Crystal & Space group & System & Functional & Remark & Result & experimental value \\
\hline
monoclinic ordered In0.5Al0.5Se & Cc, monoclinic & S_Se center (site 2 of 2), substitution level 1/16 & DD-PBE0 & - & theoretical widest gap near the Fermi level 1.154 eV; theoretical gap between filled and empty levels 1.154 eV & - \\
tetragonal Ge4SiC & I-4m2, tetragonal & Ga_Ge center (next to 2 C and 2 Ge), substitution level 1/20 & HSE06 & - & density of states within about 0.4 eV of the Fermi level 0.104 states/eV per atom & - \\
orthorhombic intermetallic Ta3Mo & Pmma, orthorhombic & V_Ta^{0} center (site 1 of 3), 32-atom cell, Mo-rich growth conditions & r²SCAN & - & formation energy 4.57 eV & - \\
tetragonal intermetallic Ti5Ru4Ga & P4/mmm, tetragonal & - & PET-OMat-S (machine-learned potential) & - & formation energy -0.66 eV per atom & - \\
monoclinic magnesium cadmium selenide (MgCd2Se3) & Cm, monoclinic & Cd_i^{0} center, 24-atom cell, chemical potentials of the pure elements & HSE06 & doubtful: it includes the strain energy of another functional's geometry & formation energy 2.99 eV & - \\
orthorhombic Cd2OSe(100) surface & Cmc2_1, orthorhombic & t_film = 7.5 Å & HSE06 & - & electron affinity 4.27 eV & - \\
L12 FeNi3 & - & - & TM & - & density of states within about 0.4 eV of the Fermi level 0.772 states/eV per atom; spin polarisation near the Fermi level -62.47 %; largest spin moment on one atom 2.921 μB & ordered moment 2.97 μB (for Fe, neutron diffraction) \\
rhombohedral intermetallic Ca4La(11-20) surface & R-3m, rhombohedral & t_film = 7.6 Å & GGA-PBEsol & - & surface energy 0.63 J/m² & - \\
Fe2NiGa & F-43m & neutral Ni vacancy, 32-atom cell, from the pure elements & SevenNet-l3i5 (machine-learned potential) & - & formation energy 0.56 eV & - \\
AuCu2In4 & C2/m & - & GGA-PBEsol & - & density of states within about 0.2 eV of the Fermi level 0.370 states/eV per atom; shear modulus (Hill average) 27.33 GPa; Young's modulus (Hill average) 73.68 GPa; Poisson's ratio (Hill average) 0.348; longitudinal speed of sound in a polycrystal 3.570 km/s; transverse speed of sound in a polycrystal 1.723 km/s & - \\
trigonal barium strontium iron oxide (Ba3SrFe2O9) & P-3m1, trigonal & V_Fe^{0} center, 45-site supercell & r²SCAN & not the ground state & largest shift of a host atom 0.397 Å & - \\
HfZr2Fe2Co7 & C2 & - & GGA-PBEsol & - & volume 12.7 Å³ per atom & - \\